First-principles data

According to r2SCAN, zinc-blende AlAs (space group F-43m) (-3% biaxial strain in the (001) plane) has a calculated smallest direct gap of 2.762 eV. As measured, unstrained AlAs (F-43m) has a smallest direct gap of 3.13 eV (Gamma-Gamma). According to LDA, In3As2Sb (space group Cm, No. 8) (Cm order with 44% unlike pairs) (remark: doubtful: it includes the strain energy of another functional's geometry) has an energy relative to the Cm order with 50% unlike pairs of 4.251 meV/atom. According to HSE06@PBE, ordered Ge0.5Si0.5O2 (space group Cmmm, No. 65) (-2% uniaxial strain along [100]) has a calculated band gap of 4.73 eV. At the r2SCAN level, Al3PAsSb (space group P3m1, No. 156) shows a shear modulus (Hill average) of 41.52 GPa, a Young's modulus (Hill average) of 104.2 GPa, an elastic constant C11 of 132.4 GPa, an elastic constant C12 of 42.00 GPa and an elastic constant C13 of 35.79 GPa. According to PBEsol, ordered Mg0.4Zn0.6O (space group R3m, No. 160) has a hole mass (harmonic mean over directions) of 0.795 m_e. According to PBEsol, VOF (space group P2_1/c, No. 14) (+1% uniaxial strain along [001], other dimensions held) has a density of states within about 0.4 eV of the Fermi level of 0.377 states/eV per atom, a spin polarisation near the Fermi level of 99.64 %, a largest spin moment on one atom of 1.909 μB, an energy relative to the unstrained cell of 0.854 meV/atom and a uniaxial stress, positive in tension of 3.339 GPa. At the PW91 level, AlYPAs (space group Pmm2, No. 25) shows a volume of 27.1 Å³ per atom. At the MACE-MPA-0 (machine-learned potential) level, Pt3NiAl4 (space group R3) shows a volume of 14.2 Å³ per atom. According to MACE-MPA-0 (machine-learned potential), fluorite-type Ga2Pt (space group Fm-3m, No. 225) has a lowest optical phonon at the zone centre (negative if imaginary) of 145.6 cm⁻¹. According to PBE, NbTaHfSi3 (space group I4mm, No. 107) has a density of states within about 0.2 eV of the Fermi level of 0.594 states/eV per atom. According to MACE-MPA-0 (machine-learned potential), Bi2InAg (space group P-6m2, No. 187) has an elastic constant C44 of 16.56 GPa, a Poisson's ratio (Hill average) of 0.403, a longitudinal speed of sound in a polycrystal of 2.492 km/s, a transverse speed of sound in a polycrystal of 1.004 km/s and an elastic Debye temperature of 109.5 K. At the GFN1-xTB (tight binding) level, SiGe7 (space group Pmm2) (+1.5% shear strain between [100] and [010]) shows an energy relative to the unstrained cell of 0.467 meV/atom and a shear stress of 0.414 GPa. According to GFN1-xTB (tight binding), Co4GeSi3 (space group R3) (-1% uniaxial strain along [1-100]) has an energy relative to the unstrained cell of 0.713 meV/atom and a uniaxial stress, positive in tension of -1.987 GPa. At the PBEsol level, VTiTa2C4 (space group P2/m, No. 10) shows a density of states within about 0.2 eV of the Fermi level of 0.394 states/eV per atom. At the SevenNet-l3i5 (machine-learned potential) level, Cd4ZnO5 (space group R-3m) (remark: without LO-TO splitting) shows a highest zone-center phonon frequency of 433 cm⁻¹. According to PET-MAD-S 1.6 (machine-learned potential), skutterudite CoP3 has a volume of 14.4 Å³ per atom. Experiment gives it a volume of 14.33 Å³/atom (diffraction). At the r2SCAN level, AlGaN2 (space group Cm) (remark: doubtful: it includes the strain energy of another functional's geometry) shows a formation energy of -1.10 eV per atom. At the AM05 level, a sheet of ordered Cd0.75Zn0.25Br2 shows an ionization potential of 6.91 eV. At the optB88-vdW level, GaB3N3Sb (space group Pmm2, No. 25) shows a density of states within about 0.2 eV of the Fermi level of 0.131 states/eV per atom. According to GFN1-xTB (tight binding), ordered Sn0.25Ge0.75 (space group R3m, No. 160) (+2% biaxial strain in the (11-20) plane) has an energy relative to the unstrained cell of 7.204 meV/atom and a mean in-plane stress, positive in tension of 2.110 GPa. At the PBE+D3 level, sylvanite (AgAuTe4) shows a volume of 27.9 Å³ per atom. In the lab, it shows a volume of 27.76 Å³/atom (diffraction). At the PBEsol level, Zn2MgTe3 (space group Cm, No. 8) (+1% uniaxial strain along [100]) shows a calculated band gap of 1.25 eV. According to PBE, Rh2TiZn (space group Fm-3m, No. 225) has a volume of 14.2 Å³ per atom. At the r2SCAN level, Sn3HfO8 (space group I-42m, No. 121) (at 5 GPa) shows a lattice constant a of 5.011 Å, a lattice constant c of 10.56 Å, a density of 8.297 g/cm³, a mean distance to the nearest neighbour of 2.009 Å, a shortest distance from Sn to its first shell of neighbours of 1.971 Å and a longest distance from Sn to its first shell of neighbours of 2.030 Å. At the vdW-DF-C09 level, ordered Mg0.25Cd0.75S (space group Pm, No. 6) shows a mean electron effective mass of 0.16 electron masses. According to PBEsol, ordered CdS0.5Se0.5 (space group R-3m, No. 166) (-0.8% biaxial strain in the (0001) plane) (remark: doubtful: the average over energy may be far from the value at the Fermi level itself, and can even change the other way) has a density of states within about 0.2 eV of the Fermi level of 0.130 states/eV per atom. At the PBE level, MoWVSi6 (space group Fmm2, No. 42) (+4.5% shear strain between [100] and [010]) shows a mean distance to the nearest neighbour of 2.562 Å, a shortest distance from Mo to its first shell of neighbours of 2.561 Å and a longest distance from Mo to its first shell of neighbours of 2.653 Å. According to RPBE, rock-salt InN (space group Fm-3m, No. 225) (+0.8% biaxial strain in the (001) plane) has a volume of 13.6 Å³ per atom. In the lab, unstrained InN (P63mc) shows a volume of 15.39 Å³/atom (diffraction). At the GFN1-xTB (tight binding) level, Ti3SiO8 (space group C2/m, No. 12) (+0.8% biaxial strain in the (001) plane) shows a hole mass (harmonic mean over directions) of 0.979 m_e, an energy relative to the unstrained cell of 1.201 meV/atom and a mean in-plane stress, positive in tension of 2.693 GPa. At the MEAM (force field) level, FeCo (space group P-6m2, No. 187) (-1% biaxial strain in the (0001) plane) (remark: without LO-TO splitting) shows a highest zone-center phonon frequency of 309 cm⁻¹. At the PBE level, CdPb2Cl6 (space group I4/mmm, No. 139) shows a hole mass (harmonic mean over directions) of 1.994 m_e. According to Vashishta (force field), InP (+2% uniaxial strain along [111]) has a volume of 25.5 Å³ per atom. Measurements on unstrained InP (F-43m) find a volume of 25.41 Å³/atom (diffraction).